| Compound | Space group | Case | measured | Theory | Remark | Result |
|---|---|---|---|---|---|---|
| Mo4Pt5Pd | P4/mmm | - | - | GGA-PBEsol | - | density of electronic states g(E) within roughly 0.2 eV on either side of the Fermi level 0.866 states/eV per atom; arithmetic mean of the Voigt and Reuss shear moduli 140.8 GPa; E_Hill 362.8 GPa; c11 544.5 GPa; c12 100.6 GPa; c13 209.0 GPa |
| cubic NbCoCu4 | F-43m | +1.5% biaxial strain in the (001) plane | - | SevenNet-l3i5 (machine-learned potential) | - | E_strain 4.258 meV atom⁻¹; mean in-plane normal stress in the tension-positive convention 3.483 GPa |
| 2H-MoTe2 | - | +3% shear strain between [11-20] and [0001] | unstrained MoTe2 (2H, P63/mmc): band gap = 1.0 eV (bulk, indirect) | r2SCAN+rVV10 | - | calculated band-gap energy 0.87 eV |
| tetragonal Ti2HfZrRh12 | I4/mmm | - | - | PET-OMat-S (machine-learned potential) | - | c44 150.4 GPa; isotropic Poisson ratio (VRH) 0.277; longitudinal wave speed c_L in a polycrystal 5.745 km/s; polycrystalline transverse sound velocity 3.189 km/s; Debye temperature from elastic wave velocities 430.5 K |
| trigonal MgHfF6 | P-31c | - | - | SCAN | - | calculated direct band gap 8.459 eV |
| monoclinic RbH3Cu2S2O10 | C2/m | - | - | SevenNet-0 (machine-learned potential) | not the ground state | arithmetic mean of the Voigt and Reuss shear moduli 18.08 GPa; E_Hill 44.86 GPa; isotropic Poisson ratio (VRH) 0.241; longitudinal wave speed c_L in a polycrystal 3.924 km/s; polycrystalline transverse sound velocity 2.293 km/s; Debye temperature from elastic wave velocities 332.6 K |
| monoclinic Mg2CdI6 | C2/m | - | - | N12-SX | - | calculated band-gap energy 3.38 eV |
| CdZn4Se4Te | R3m | -1% biaxial strain in the (0001) plane | - | HSE | - | calculated direct band gap 0.633 eV; E_strain 1.947 meV atom⁻¹; mean in-plane normal stress in the tension-positive convention -1.113 GPa |
| Ti4CoIr8Al3 | P4/mmm | at 8 GPa | - | r2SCAN+rVV10 | - | net spin moment 0.18 μ_B/atom |
| cubic ReW3O12 | Im-3m | - | - | PBEsol+U | - | atomic volume 13.6 Å³ per atom |
| wolframite-type InVO4 | P2/c | -1% biaxial strain in the (100) plane | unstrained InVO4 (Cmcm): volume = 13.53 Å³/atom (diffraction) | r²SCAN | - | atomic volume 10.9 Å³ per atom |
| NiAs-type ScTe | - | - | - | DFT-LDA | - | reflectance R at λ = 589 nm 31.75 %; n(589 nm) 2.257; Im(ñ) at 589 nm 1.618; n(193 nm) 1.740; Im(ñ) at 193 nm 2.312 |
| monoclinic Cd3N2 | C2/m | - | - | EV93 | - | density of electronic states g(E) within roughly 0.4 eV on either side of the Fermi level 0.089 states/eV per atom |
| tetragonal HfO2 | - | - | HfO2 (P21/c): volume = 11.53 Å³/atom (diffraction) | r²SCAN | - | atomic volume 10.9 Å³ per atom |
| orthorhombic C7BrF4N | Pna2_1 | at 4 GPa | - | rVV10 | - | m_e* 2.66 mₑ |
| orthorhombic Zr3Rh2PdAlIn2 | Amm2 | +2% biaxial strain in the (001) plane, other dimensions held | - | r²SCAN | - | density of electronic states g(E) within roughly 0.2 eV on either side of the Fermi level 0.517 states/eV per atom; E_strain 12.98 meV atom⁻¹; mean in-plane normal stress in the tension-positive convention 5.303 GPa |